DFT results

Al2YLaO6 (R32, #155) | GW (G0W0 from PBE) | calculated E_g^dir: 6.942 eV
ScRbTe2 (R-3m, #166) | LDA | formation energy per atom: -1.3 eV per atom
cesium hexafluororhenate(IV) (P-3m1, #164) | r²SCAN | largest atomic spin magnetic moment: 2.568 Bohr magnetons
AuNi3C (Pm-3m, #221) | r2SCAN+rVV10 | electronic density of states near the Fermi level (within about 0.2 eV): 0.641 states/eV per atom | spin polarisation of the electronic states near the Fermi level: 15.63 % | largest atomic spin magnetic moment: 0.297 Bohr magnetons
PdPt5Ta4 (P4/mmm, #123), uniaxial [100] strain of +4.5% | GGA-PBEsol | volume per atom: 16 Å3/atom
MnIn3Mg2S8 (R-3m, #166), under 1 GPa | r²SCAN | electronic density of states near the Fermi level (within about 0.4 eV): 0.144 states/eV per atom | spin polarisation of the electronic states near the Fermi level: 99.73 % | largest atomic spin magnetic moment: 3.961 Bohr magnetons
ordered Mg0.125Zn0.875O (Cm, #8), +1.6% (100) biaxial strain | GGA-PBEsol | orientationally averaged effective hole mass (harmonic average): 0.521 mₑ | total energy per atom referenced to zero strain: 3.077 meV atom⁻¹ | mean in-plane stress (negative in compression): 2.724 GPa
SrV2MoO8 (C2/m), -2.25% biaxial strain in the (010) plane | r²SCAN | largest atomic spin magnetic moment: 1.369 Bohr magnetons | total energy per atom referenced to zero strain: 5.278 meV atom⁻¹ | mean in-plane stress (negative in compression): -2.385 GPa
Al5Rh2Ta (I4/mmm, #139) | HSE | calculated energy gap: 0.0 eV
ordered Zr0.5Ti0.5Ir3 (Fm-3m, #225), +1.6% [001] uniaxial strain, lateral dimensions fixed | PET-MAD-S 1.6 (machine-learned potential) | total energy per atom referenced to zero strain: 4.508 meV atom⁻¹ | uniaxial stress (tension positive): 6.119 GPa
montroydite (mercury(II) oxide) (Pnma, #62), uniaxial [010] strain of -2.4% | MS1 | orientationally averaged effective hole mass (harmonic average): 1.230 mₑ | median energy of optical excitations: 5.446 eV
C28H30O2S2 (P-1), at 2 GPa | r2SCAN+D3(BJ) (remark: doubtful: the cell isn't fully relaxed) | orientationally averaged effective hole mass (harmonic average): 1.702 mₑ
LiK2Sb (Cmcm, #63) | LDA | calculated E_g^dir: 0.931 eV
SrMgCr2O8 (I-4m2) | GGA-PBEsol (remark: without LO-TO splitting) | top zone-centre optical mode: 952 1/cm
PbTh (Pm-3m, #221) | PBEsol+SOC | electronic density of states near the Fermi level (within about 0.2 eV): 1.274 states/eV per atom | total energy with respect to the P4/mmm structure: 67.76 meV atom⁻¹
GaNi2Co2Sb (P-6m2, #187), lattice parameters set to Co2Au2GaSb values | r²SCAN | electronic density of states near the Fermi level (within about 0.2 eV): 0.768 states/eV per atom | spin polarisation of the electronic states near the Fermi level: -56.08 % | largest atomic spin magnetic moment: 1.539 Bohr magnetons
NiAg2GeSe4 (I-4, #82), ferromagnetically ordered | HSE | largest atomic spin magnetic moment: 1.531 Bohr magnetons
Hf2CAs (P63/mmc, #194) | TPSS | calculated energy gap: 0.0 eV
Sb2AuTe4 (P3m1) | rev-vdW-DF2 | formation energy per atom: 0.1 eV per atom
Co3Cu2 (Fmmm, #69), under 5 GPa | WC | electronic density of states near the Fermi level (within about 0.2 eV): 0.943 states/eV per atom | spin polarisation of the electronic states near the Fermi level: -67.53 % | largest atomic spin magnetic moment: 1.690 Bohr magnetons
H2NiO2 (C2/m) | rev-vdW-DF2 | largest atomic spin magnetic moment: 1.557 Bohr magnetons; vs experiment: H2NiO2 (beta, brucite type, P-3m1): ordered moment 2 μB (powder, for Ni, neutron diffraction)
Sn3Ni2Ag7 (P3m1, #156) | PET-OMat-S (machine-learned potential) | formation energy per atom: 0.2 eV per atom
ordered PbMg2S0.5Se2.5 (P3m1, #156) | PET-OMat-S (machine-learned potential) (remark: without LO-TO splitting) | top zone-centre optical mode: 294 1/cm
cubic LaAlO3 (Pm-3m) | GGA-PBEsol | volume per atom: 11 Å3/atom; vs experiment: volume 11.11 Å³/atom (diffraction)
C22H15Cl2O6P (P1) | HSE06+D3(BJ) | calculated energy gap: 4.6 eV
Ni6CoW (P4/mmm, #123) | HSEsol | calculated energy gap: 0.0 eV
AlNbCN (P-6m2) | GGA-PBEsol | electronic density of states near the Fermi level (within about 0.2 eV): 0.443 states/eV per atom
CuPtSr2 (P63/mmc, #194), -1.5% (0001) biaxial strain | r²SCAN | volume per atom: 31 Å3/atom
CuMgKS2 (P2/c, #13) | GGA-PBEsol | orientationally averaged effective hole mass (harmonic average): 1.382 mₑ
Pt3RuZr2Si4 (P-4m2, #115), under 20 GPa | GGA-PBEsol | electronic density of states near the Fermi level (within about 0.2 eV): 0.323 states/eV per atom
C4H20B4Cl2N2O6 (P-1), at 3 GPa | rVV10 | volume per atom: 8 Å3/atom
Sn2InAu4Sb (Pmm2, #25) | HSE | calculated energy gap: 0.0 eV